Q: What does DFT-PBEsol give for Li2O (dilithium oxide) (P42/mnm)?
A: The volume is 9.4 Å³/atom.
In experiments on Li2O (Fm-3m), the volume is 8.26 Å³/atom (diffraction).

Task: estimate the DFT (LDA) result for CBr3F3Ge (C2/m).
Answer: volume 20.9 Å³/atom